Experiment gives unstrained Mg3B2O6 (Pnnm) a volume of 9.29 Å³/atom (diffraction).
Task: estimate the GGA-PBEsol result for kotoite-type Mg3B2O6 (biaxially strained by +1.5% in the (010) plane).
Answer: average volume per atom 9.5 Å^3/atom

Task: estimate the GGA-PBEsol result for In3Ga2AlN6 [P3m1] (-0.5% uniaxial strain along [0001]).
Answer: average volume per atom 13.2 Å^3/atom

Q: What does MACE-MPA-0 (machine-learned potential) give for pyrochlore Lu2Ti2O7 [Fd-3m]?
A: The average volume per atom is 11.5 Å^3/atom.

Q: What does r2SCAN+D3(BJ) give for LiSc [No. 123] (remark: doubtful: it relaxed to a cell whose proportions differ from the given one's by over 8%)?
A: The average volume per atom is 21.8 Å^3/atom.